Computed values

| crystal | symmetry | case | method | remark | result | experiment |
|---|---|---|---|---|---|---|
| La2NiGaC | P4/mmm | - | HSE06 | - | formation energy per atom -0.32 eV atom⁻¹ | - |
| CrGa2O4 | #164 | - | r2SCAN+rVV10 | - | formation energy per atom -1.98 eV atom⁻¹ | - |
| RbGaBr6 | #1 | - | PBEsol | - | Debye temperature from elastic constants 81.69 K | - |
| Au3SnBi2 | #69 | - | LDA | - | atomic volume 23.8 Å³/atom | - |
| BiSbSTe2 | #8 | -1% uniaxial strain along [010] | r2SCAN+D3(BJ) | - | ΔE vs. the undeformed cell 0.632 meV/atom; longitudinal stress in uniaxial tension (+) or compression (−) -0.653 GPa | - |
| AlB2-type manganese diboride | #191 | - | vdW-DF | - | DOS within ~0.4 eV of EF 0.251 states/eV per atom; largest atomic spin magnetic moment 2.507 Bohr magnetons | ordered moment = 2.6 μB (for Mn, by neutron diffraction) |
| tetragonal silver thiogallate | - | - | HSE06 | - | atomic volume 21.8 Å³/atom | volume = 21.15 Å³/atom (diffraction) |
| Ti3Pt2CoAl3 | #189 | - | r2SCAN | - | lowest zone-center optical phonon frequency (negative if imaginary) 99.17 cm⁻¹ | - |
| ordered Sn0.5Ge0.5AsSe | #52 | - | HSE06+D3(BJ) | - | calculated bandgap 2.10 eV | - |
| Rb2LiBi | Cmcm | -2% biaxial strain in the (001) plane | PET-OMat-S (machine-learned potential) | - | ΔE vs. the undeformed cell 2.303 meV/atom; average in-plane normal stress (+ tensile, − compressive) -0.441 GPa | - |
| RuCu3Ni2 | #156 | - | rMS-RPBEl | - | calculated bandgap 0.00 eV | - |
| In2Al2As3N | #38 | - | mBEEF | - | DOS within ~0.2 eV of EF 0.104 states/eV per atom | - |
| corundum-type V2O3 | R-3c | +2.4% uniaxial strain along [0001] | SevenNet-0 (machine-learned potential) | - | atomic volume 10.8 Å³/atom | unstrained V2O3 (R-3c): volume = 9.88 Å³/atom (diffraction) |
| Rb2Li2CaZnSe4 | #21 | - | PBEsol+D3(BJ) | without LO-TO splitting | top zone-centre optical mode 438 cm⁻¹ | - |
| SrCaMgAsP | #36 | - | LDA | - | formation energy per atom -1.14 eV atom⁻¹ | - |
| YAgS2 | #156 | - | HSE06+BSE | - | refractive index n at 589 nm with electron-hole interaction 2.785 | - |
| Al3P2As | #115 | at 4 GPa | DD-RSH-CAM | - | calculated bandgap 2.13 eV | - |
| rock-salt zirconium nitride | - | +1.6% biaxial strain in the (110) plane | r2SCAN | - | mass density 7.101 g cm⁻³; avg. NN distance rNN 2.298 angstrom; shortest N–neighbor distance in the first coordination shell 2.298 angstrom; longest N–X distance (X = first-shell neighbor) 2.330 angstrom; (110) out-of-plane strain -1.152 % | unstrained ZrN (cubic, Fm-3m): density = 7.3 g/cm³ (293 K) |
| YTaGa | P4/nmm | - | r2SCAN | - | formation energy per atom -0.44 eV atom⁻¹ | - |
| ordered K0.5Na1.5PtH2 | #115 | - | PBEsol | doubtful | ε∞ (isotropic average) 4.522; directionally averaged long-wavelength refractive index 2.127 | - |
| Ag2HgSiTe4 | #121 | - | PBEsol | - | lowest zone-center optical phonon frequency (negative if imaginary) 22.78 cm⁻¹ | - |
| TaTi2C | P63/mmc | - | WC | - | DOS within ~0.2 eV of EF 0.934 states/eV per atom | - |
| KRbTl2O2 | Cm | - | TPSSh | - | calculated bandgap 1.85 eV | - |
| ScSeF | #12 | +2.25% biaxial strain in the (001) plane | evGW@r2SCAN | - | calculated direct band gap 4.206 eV | - |
| TlSe-type InGaTe2 | I4/mcm | - | vdW-DF3-opt1 | - | atomic volume 29.1 Å³/atom | - |
| full-Heusler TiFe2Sn | - | +1.8% shear strain between [001] and [110] | MACE-MPA-0 (machine-learned potential) | - | ΔE vs. the undeformed cell 1.461 meV/atom; shear stress 1.891 GPa | - |
| Cs3Rb3H3BrCl2 | #8 | - | AM05 | - | energy relative to the composition-weighted average of CsRbHCl and CsRbHBr in their R3m forms 1.126 meV/atom | - |
| Hf2Ti2O | #123 | +1% uniaxial strain along [110] | HSE06 | - | calculated bandgap 0.00 eV | - |
| Cd2Ge2AsP3 | C2 | +1% uniaxial strain along [100] | r2SCAN | - | ΔE vs. the undeformed cell 0.565 meV/atom; longitudinal stress in uniaxial tension (+) or compression (−) 0.788 GPa | - |
| Td-tungsten diselenide | #31 | - | rVV10 | - | formation energy per atom -0.38 eV atom⁻¹ | WSe2 (P63/mmc): formation enthalpy = -190.2 kJ/mol (298.15 K, third-law evaluation of vapour pressures at 1173-1423 K, uncertainty 10 kJ/mol, Knudsen effusion) |
| RbLi2SeCl | I4mm | - | PBEsol | - | formation energy per atom -1.49 eV atom⁻¹ | - |
| ordered Si0.5Ge0.5 | #187 | - | r2SCAN | - | atomic volume 21.3 Å³/atom | - |